Computed values

* Bi2SSeTe, two-dimensional (2D) nanosheet, in-plane εxx = εyy = -0.75%: r²SCAN (remark: without LO-TO splitting) highest phonon wavenumber at q = 0 (without LO–TO splitting) 234 1/cm
* SnGe in F-43m, at 1.5 GPa: GFN1-xTB (tight binding) (remark: without LO-TO splitting) highest phonon wavenumber at q = 0 (without LO–TO splitting) 237 1/cm
* Cu3PSb in Pmm2: GGA-PBE (remark: without LO-TO splitting) highest phonon wavenumber at q = 0 (without LO–TO splitting) 342 1/cm
* InN in F-43m, -4.5% biaxial strain in the (001) plane, other dimensions held: GFN1-xTB (tight binding) (remark: without LO-TO splitting) highest phonon wavenumber at q = 0 (without LO–TO splitting) 476 1/cm; vs measured: InN (F-43m): highest zone-centre phonon = 457 cm⁻¹ (film, Raman scattering)
* ZnCd2Cl6, two-dimensional (2D) nanosheet: DFT-LDA (remark: without LO-TO splitting) highest phonon wavenumber at q = 0 (without LO–TO splitting) 256 1/cm
* calcite-type chromium borate: r²SCAN (remark: without LO-TO splitting) highest phonon wavenumber at q = 0 (without LO–TO splitting) 1261 1/cm
* MoWS4 in P-6m2, No. 187: PBE+D3(BJ) (remark: without LO-TO splitting) highest phonon wavenumber at q = 0 (without LO–TO splitting) 468 1/cm
* indium monosulfide, two-dimensional (2D) nanosheet: PET-OMAD-S (machine-learned potential) (remark: without LO-TO splitting) highest phonon wavenumber at q = 0 (without LO–TO splitting) 288 1/cm
* TaSe2, sheet: GGA-PBE (remark: without LO-TO splitting) highest phonon wavenumber at q = 0 (without LO–TO splitting) 253 1/cm
* MgHfTiO5 in Amm2: SevenNet-0 (machine-learned potential) (remark: without LO-TO splitting) highest phonon wavenumber at q = 0 (without LO–TO splitting) 723 1/cm
* Pt3PdCo3 in R3, No. 146: EAM (force field) (remark: without LO-TO splitting) highest phonon wavenumber at q = 0 (without LO–TO splitting) 236 1/cm
* Ge2SSe in P4/mmm, No. 123: DFT-LDA (remark: without LO-TO splitting) highest phonon wavenumber at q = 0 (without LO–TO splitting) 134 1/cm
* AlBiLa2O6 in P4/mmm, No. 123: GGA-PBEsol (remark: without LO-TO splitting) highest phonon wavenumber at q = 0 (without LO–TO splitting) 784 1/cm
* Sn2Pb3Ge5 in I-4m2: PET-OMat-S (machine-learned potential) (remark: without LO-TO splitting) highest phonon wavenumber at q = 0 (without LO–TO splitting) 200 1/cm
* Zn4HgSnS6 in P-3m1: PET-OMat-S (machine-learned potential) (remark: without LO-TO splitting) highest phonon wavenumber at q = 0 (without LO–TO splitting) 270 1/cm
* NbCrHfN3 in I4mm, No. 107: PET-OMat-S (machine-learned potential) (remark: without LO-TO splitting) highest phonon wavenumber at q = 0 (without LO–TO splitting) 690 1/cm
* Ca2Hg3Sn in R-3m: PBE+D3(BJ) (remark: without LO-TO splitting) highest phonon wavenumber at q = 0 (without LO–TO splitting) 165 1/cm
* yttrium tantalate in P21/c, No. 14: SevenNet-0 (machine-learned potential) (remark: without LO-TO splitting) highest phonon wavenumber at q = 0 (without LO–TO splitting) 827 1/cm; vs measured: YTaO4 (C2/c): highest zone-centre phonon = 825 cm⁻¹ (powder, Raman at room temperature)
* GaIn3As4 in P-43m, No. 215, with the lattice vectors of In3GaSb4: GGA-PBE (remark: doubtful; without LO-TO splitting) highest phonon wavenumber at q = 0 (without LO–TO splitting) 146 1/cm
* Li2InSn in Fm-3m: GGA-PBEsol (remark: without LO-TO splitting) highest phonon wavenumber at q = 0 (without LO–TO splitting) 294 1/cm
* Al9Cu2Ni2Ti2 in P3m1, No. 156: EAM (force field) (remark: without LO-TO splitting) highest phonon wavenumber at q = 0 (without LO–TO splitting) 306 1/cm
* fluorite-type cobalt disilicide in Fm-3m, No. 225, (001) biaxial strain, ε = +0.75%: GFN1-xTB (tight binding) (remark: without LO-TO splitting) highest phonon wavenumber at q = 0 (without LO–TO splitting) 333 1/cm
* MoSSe in P-6m2, No. 187, uniaxially strained by -2.4% along [1-100]: DFT-LDA (remark: without LO-TO splitting) highest phonon wavenumber at q = 0 (without LO–TO splitting) 468 1/cm; vs measured: MoSSe (Janus 2H-type monolayer, P3m1): highest zone-centre phonon = 441 cm⁻¹ (monolayer, 298 K, Raman)
* magnesium metaphosphate in P42/mnm, No. 136: MACE-MPA-0 (machine-learned potential) (remark: without LO-TO splitting) highest phonon wavenumber at q = 0 (without LO–TO splitting) 969 1/cm
* MgLiP in P4/nmm, No. 129: PET-OMat-S (machine-learned potential) (remark: without LO-TO splitting) highest phonon wavenumber at q = 0 (without LO–TO splitting) 388 1/cm
* marcasite-type ruthenium diarsenide in Pnnm, No. 58, uniaxially strained by +1.5% along [010]: GGA-PBEsol (remark: without LO-TO splitting) highest phonon wavenumber at q = 0 (without LO–TO splitting) 299 1/cm
* CoFeB in Ima2, No. 46: PET-OMat-S (machine-learned potential) (remark: without LO-TO splitting) highest phonon wavenumber at q = 0 (without LO–TO splitting) 532 1/cm
* beta-Si3N4 in P63/m, -0.5% uniaxial strain along [0001]: GGA-PBE (remark: without LO-TO splitting) highest phonon wavenumber at q = 0 (without LO–TO splitting) 1032 1/cm; vs measured: unstrained Si3N4 (beta, P63/m): highest zone-centre phonon = 1045 cm⁻¹ (ceramic, 300 K, micro-Raman)
* Al7As4Sb3 in R3m: MACE-MPA-0+D3(BJ) (machine-learned potential) (remark: without LO-TO splitting) highest phonon wavenumber at q = 0 (without LO–TO splitting) 360 1/cm
* Pb2SeTe in R-3m, No. 166, (0001) biaxial strain, ε = -0.5%: r²SCAN (remark: without LO-TO splitting) highest phonon wavenumber at q = 0 (without LO–TO splitting) 125 1/cm
* In2PAs in P3m1, No. 156: MACE-MPA-0 (machine-learned potential) (remark: without LO-TO splitting) highest phonon wavenumber at q = 0 (without LO–TO splitting) 287 1/cm
* Ta2SiGe in Pmmm, No. 47: r²SCAN (remark: without LO-TO splitting) highest phonon wavenumber at q = 0 (without LO–TO splitting) 360 1/cm